Compound	Symmetry	expt.	Theory	Volume [Å³ per atom]
orthorhombic MoI$_2$ (molybdenum diiodide)	Cmce	volume 34.64 Å³/atom (diffraction)	vdW-DF-cx	34
double perovskite Ca$_2$InNbO$_6$	-	volume 12.52 Å³/atom (diffraction)	DFT-HSE06	12
CsOs2O6	Fd-3m	-	SCAN	14
CdI2-type palladium ditelluride	-	volume 23.90 Å³/atom (113 K, diffraction)	rVV10	26
tetragonal Na$_3$WO$_4$Cl	P4/nmm	volume 16.83 Å³/atom (293 K, diffraction)	DFT-PBEsol	17
C15 ScAl$_2$	-	-	PBE+D3	17
CsCl-type TmCd	-	volume 24.21 Å³/atom (diffraction)	BEEF-vdW	26
rhombohedral B$_6$P (boron subphosphide)	R-3m	-	LAK	9
cubic CaTiO3	Pm-3m	CaTiO3 (Pnma): volume 11.18 Å³/atom (diffraction)	rev-vdW-DF2	11
cubic LaV$_2$Al$_{20}$	Fd-3m	volume 16.99 Å³/atom (diffraction)	r2SCAN+rVV10	16
AlB2-type holmium diboride	-	volume 11.85 Å³/atom (diffraction)	revPBE+D3	12
zero-dimensional perovskite tetracesium lead hexabromide	R-3c	volume 42.74 Å³/atom (293 K, diffraction)	PBE+D3	43